With HSE06+D3, we obtain for ordered Hf0.5Ti0.5S1.5Se0.5 (Pm) (+0.5% biaxial strain in the (100) plane) a lattice constant a of 6.010 Å, a b-axis lattice constant of 3.556 Å, a c lattice constant of 6.155 Å, a density of 5.069 g/cm^3, an average nearest-neighbor distance of 2.468 Å and a shortest S–neighbor distance in the first coordination shell of 2.440 Å.
Calculations on ordered Si0.5Ge0.125Sn0.375 (P3m1) (-0.8% biaxial strain in the (0001) plane) with PET-MAD-S 1.6 (machine-learned potential) yield a mean atomic volume of 25.5 A^3/atom.
Calculations on ZnSc3C (Cmcm) (on the lattice of Sc3ZnO) with vdW-DF2 yield a density of electronic states g(E) within roughly 0.2 eV on either side of the Fermi level of 1.168 states/eV per atom.
Calculations on MgHg3S2Se2 (R3m) (on the lattice of MgPb3S2Se2) with OFR2 (remark: doubtful: the gap is so narrow that the bands may be crossed or inverted) yield a theoretical minimum vertical band gap of 0.121 eV.
Calculations on ordered Nb0.8Ta0.2W (P4/mmm) with PET-OMat-S (machine-learned potential) yield a C44 of 46.49 GPa, a ν (Hill average) of 0.383, a longitudinal wave velocity of the polycrystalline aggregate of 4.626 km s⁻¹, an isotropic aggregate VS of 2.013 km s⁻¹ and a θD from elastic constants of 262.6 K.
With HSE, we obtain for ordered CsCuCdSe1.5S0.5 (Cm) (+2.25% uniaxial strain along [100]) a theoretical bandgap of 2.82 eV.
With DFT-LDA, we obtain for CSe2 (P42/mnm) (at 2 GPa) a lowest ω_opt(Γ) (< 0 if imaginary) of 30.07 cm-1.
Calculations on LaCN2Cl (P21/m) with GGA-PBEsol yield an average electron effective mass of 2.02 m₀.
With PET-OMat-S+D3(BJ) (machine-learned potential), we obtain for HgSrKSb (P-43m) (remark: without LO-TO splitting) an ω_max(Γ) of 147 cm-1.
Calculations on Ag2CuIn4 (C2/m) with PET-OMat-S (machine-learned potential) yield an incompressibility of 53 GPa.
With r2SCAN+D3(BJ), we obtain for C6H14O5 (C2) (at 6 GPa) a b-axis lattice constant of 6.964 Å, a c lattice constant of 4.621 Å, a density of 1.764 g/cm^3, an average nearest-neighbor distance of 1.049 Å, a shortest H–neighbor distance in the first coordination shell of 0.993 Å and a maximum distance from H to its first-shell neighbors of 1.099 Å. Experimentally, C6H14O5 (C2) has a = 10.675, b = 7.35, c = 5.197 Å (on the paper's own axes).
Calculations on SnGa4Sb2Te (Fmm2) (+1.6% biaxial strain in the (001) plane) with r²SCAN yield a lattice constant a of 8.866 Å, a b-axis lattice constant of 26.54 Å, a c lattice constant of 12.22 Å, a density of 5.328 g/cm^3, an average nearest-neighbor distance of 2.657 Å and a shortest Sn–neighbor distance in the first coordination shell of 2.614 Å.
Calculations on Mo4Te7Se (Cm) with r2SCAN+rVV10 yield a density of 7.456 g/cm^3, an average nearest-neighbor distance of 2.677 Å, a lattice constant a of 28.87 Å, a b-axis lattice constant of 3.515 Å, a c lattice constant of 6.086 Å and a lattice parameter β (conventional cell) of 102.1 deg.
Calculations on WS3 (tungsten trisulfide) (Pm-3m) (-0.5% uniaxial strain along [111]) with r²SCAN (remark: doubtful: the k-mesh, or the interpolation on it, may be too coarse) yield a strain-induced change in total energy of 0.174 meV atom⁻¹ and a stress along the uniaxial loading direction (positive for tension) of -0.387 GPa.
With r²SCAN, we obtain for Sr3Ge2O7 (I4/mmm) (+3% uniaxial strain along [110]) a mean atomic volume of 12.4 A^3/atom.
With rigid-ion Morse (force field), we obtain for tetragonal calcium titanate (I4/mcm) (+1.5% uniaxial strain along [110]) a lowest ω_opt(Γ) (< 0 if imaginary) of -99.48 cm-1.